First-principles data

formula, symmetry, method, mean atomic volume [Å^3/atom], lab value
tetragonal BaTiO3, P4mm, DFT (r2SCAN), 12.9, volume = 12.86 Å³/atom (diffraction)